Ga2 Pd2 Sm1 in I4/mmm, No. 139 was studied in PBE, where its mean density of states in a window of roughly ±0.2 eV centred on EF equals 1.990 states/eV per atom, its DOS spin polarization near EF equals 68.23 % and its largest on-site spin moment equals 5.448 μ_B.
Co1 Cu5 Ni4 in P6̄m2, No. 187 (under 10 GPa) was studied in PBE, where its mean density of states in a window of roughly ±0.2 eV centred on EF equals 0.853 states/eV per atom, its DOS spin polarization near EF equals -23.90 % and its largest on-site spin moment equals 1.553 μ_B.
N2 Ta1 V1 in P6̄m2, No. 187 was studied in r2SCAN, where its mean density of states in a window of roughly ±0.2 eV centred on EF equals 0.061 states/eV per atom.
Within PBE, barium manganese arsenide (BaMn₂As₂) in I4/mmm, No. 139 (under 20 GPa) is found to have a mean density of states in a window of roughly ±0.2 eV centred on EF of 0.633 states/eV per atom, a DOS spin polarization near EF of -8.15 % and a largest on-site spin moment of 1.852 μ_B. Experimentally, BaMn2As2 (tetragonal ThCr2Si2-type, I4/mmm) at ambient pressure has an ordered moment of 3.88 μB (for Mn, 10 K, neutron powder diffraction).
C2 Mo1 Si1 in P6₃mc, No. 186 was studied in LDA, where its mean density of states in a window of roughly ±0.2 eV centred on EF equals 0.353 states/eV per atom.
Mo1 S4 Ta1 in Pm, No. 6 was studied in PBE+D3(BJ), where its mean density of states in a window of roughly ±0.2 eV centred on EF equals 0.443 states/eV per atom.
Within revPBE, Ge2 Si2 Ti3 V1 in Pmmm, No. 47 (under 4 GPa) is found to have a mean density of states in a window of roughly ±0.2 eV centred on EF of 0.654 states/eV per atom.
Within LAK, zinc-blende indium bismuthide (biaxial ε∥ = +3%, (110) plane) (remark: doubtful) is found to have a mean density of states in a window of roughly ±0.2 eV centred on EF of 0.062 states/eV per atom.
L10 iron platinum in P4/mmm, No. 123 (biaxial ε∥ = -1.6%, (001) plane) was studied in LDA, where its mean density of states in a window of roughly ±0.2 eV centred on EF equals 0.694 states/eV per atom, its average band velocity magnitude at EF equals 4.723 10⁵ m/s, its DOS spin polarization near EF equals -30.30 % and its largest on-site spin moment equals 2.812 μ_B. When FePt (P4/mmm) is measured, the ordered moment is 2.8 μB (for Fe, by neutron diffraction, on a bulk sample).
Within SCAN, C1 Ge3 Si3 Sn1 in Pm, No. 6 (biaxial ε∥ = +3%, (001) plane) is found to have a mean density of states in a window of roughly ±0.2 eV centred on EF of 0.114 states/eV per atom.
Bi1 S2 Se2 Ta1 in Cm, No. 8 (uniaxially strained by -3% along [010]) was studied in PBE, where its mean density of states in a window of roughly ±0.2 eV centred on EF equals 0.312 states/eV per atom.
Within LDA, Ru3Co in Pmm2 is found to have a mean density of states in a window of roughly ±0.2 eV centred on EF of 1.058 states/eV per atom, an average band velocity magnitude at EF of 3.672 10⁵ m/s and a largest on-site spin moment of 0.000 μ_B.